Compound & Symmetry & System & Method & Remark & Result & experiment \\
\hline
monoclinic Fe2 Mn3 Ni1 & C2/m & on the lattice of Fe2Pd3Ni & PET-OMat-S (machine-learned potential) & without LO-TO splitting & highest phonon wavenumber at q = 0 (without LO–TO splitting) 217 cm^-1 & - \\
Ba2Mg3Al & R-3m & - & HSE06 & without LO-TO splitting & highest phonon wavenumber at q = 0 (without LO–TO splitting) 220 cm^-1 & - \\
orthorhombic ordered LuSBr$_{0.5}$I$_{0.5}$ & Pmm2 & - & PET-OMat-S+D3(BJ) (machine-learned potential) & - & V/N 29.1 Å³ per atom & - \\
tetragonal H1 K1 Se1 & I4mm & - & TM & doubtful: it includes the strain energy of another functional's geometry & heat of formation -0.67 eV/atom & H1 K1 Se1 (R-3m): formation enthalpy = -35.9 kcal/mol (298 K) \\
monoclinic ordered Sr$_{2.5}$Ca$_{0.5}$Ga$_2$As$_4$ & C2 & - & HSE06 & - & maximum zone-centre vibrational frequency of the computational cell 247.1 cm^-1; mixing energy relative to Ca$_3$Ga$_2$As$_4$ and Sr$_3$Ga$_2$As$_4$ in the C2/c structure -7.518 meV per atom & - \\
ZrNbN2 & P4/mmm & - & rev-vdW-DF2 & - & V/N 11.4 Å³ per atom & - \\
rhombohedral C1 Hf1 Se1 Zr1 & R3m & - & vdW-DF-cx & - & N(E) within ~0.2 eV of E$_F$ 0.113 states/eV per atom & - \\
trigonal Ag1 Ru1 & P3m1 & - & PBEsol & - & orientation-averaged ρλ product 8.140 10⁻¹⁶ Ω m²; (ρλ)_ab 6.321 10⁻¹⁶ Ω m²; (ρλ)_c 19.17 10⁻¹⁶ Ω m² & - \\
cubic Mg1 S1 & F-43m & - & OFR2 & - & V/N 22.2 Å³ per atom & Mg1 S1 (Fm-3m): volume = 17.61 Å³/atom (diffraction) \\
cubic Al1 Nb1 O4 & F-43m & - & HSE06 & doubtful & orientationally averaged effective hole mass (harmonic average) 2.169 m0 & - \\
tetragonal ordered NaIn$_{0.5}$Ga$_{0.5}$S$_2$ & I-4 & - & LDA & - & static ε$_r$ 8.1 & - \\
tetragonal Al2 Be1 Te4 & I-4 & - & HSE06 & - & calculated band gap E$_g$ 2.47 eV & - \\
monoclinic ordered Rb$_{0.5}$Cs$_{0.25}$K$_{0.25}$AgS & C2/m & -1% biaxial strain in the (100) plane & evGW0@r2SCAN & - & calculated band gap E$_g$ 1.23 eV & - \\
orthorhombic Bi1 K2 Li1 & Cmcm & - & SCAN & - & electron band mass 0.13 m0 & - \\
trigonal As2 Cu2 Mg1 Sr1 & P-3m1 & - & r2SCAN & - & lowest ω$_{opt}$(Γ) (< 0 if imaginary) 60.05 cm^-1 & - \\
K2FeGeTe4 & I-42m & +1% uniaxial strain along [001], other dimensions held & r2SCAN & - & largest on-site spin moment 3.522 μ_B; E$_{strain}$ 0.622 meV per atom; longitudinal stress in uniaxial tension (+) or compression (−) 0.595 GPa & - \\
low quartz (SiO$_2$) & - & - & SCAN+rVV10 & - & V/N 12.3 Å³ per atom & volume = 12.58 Å³/atom (diffraction) \\
Sr2F2ClBr & P4mm & - & HSE06 & - & calculated E$_g$ (direct) 6.903 eV & - \\
orthorhombic Hf1 Mo1 Ta1 W1 & Pmmm & - & PBEsol & - & electrical resistivity at 300 K 12.0 μΩ cm & - \\
rhombohedral ordered Mg$_{0.8}$Cd$_{0.2}$Te & R3m & - & PET-MAD-S 1.6 (machine-learned potential) & without LO-TO splitting & highest phonon wavenumber at q = 0 (without LO–TO splitting) 290 cm^-1 & - \\
tetragonal Al1 Ca1 La2 & P4/mmm & - & r2SCAN+SOC & - & V/N 34.8 Å³ per atom & - \\
monoclinic Se6 Sn2 Ti1 & C2/m & -1% biaxial strain in the (001) plane & r2SCAN+rVV10 & - & N(E) within ~0.2 eV of E$_F$ 0.136 states/eV per atom & - \\
Mo2RhCo & Pmmm & +2.4% uniaxial strain along [001] & PBEsol & without LO-TO splitting & highest phonon wavenumber at q = 0 (without LO–TO splitting) 219 cm^-1 & - \\
trigonal Al2 Ca2 Se5 & P-3m1 & +1.5% biaxial strain in the (0001) plane & HSE06+D3 & - & V/N 26.5 Å³ per atom & - \\